Computed values

## HfCl4 (P2/c)
PBE+D3(BJ) results
lattice constant a: 6.340 Å
unit cell dimension b: 7.430 Å
lattice constant c: 6.197 Å
density: 3.843 g/cm³
nearest-neighbor distance averaged over all atoms: 2.383 Å
lattice angle β of the conventional cell: 108.5 deg
experiment: a = 6.327, b = 7.377, c = 6.2 Å (diffraction, on the paper's own axes), density 3.9 g/cm³

## HfSi$_3$O$_8$ (C2/m), N substitutional on O (site 1 of 3), 12.5% N
DFT (PBEsol) results
lattice constant a: 8.622 Å
unit cell dimension b: 5.771 Å
lattice constant c: 4.362 Å
mean distance between the dopant and its 3 nearest neighbours: 1.902 Å
ΔV$_{atom}$/V$_{atom}$: 1.298 %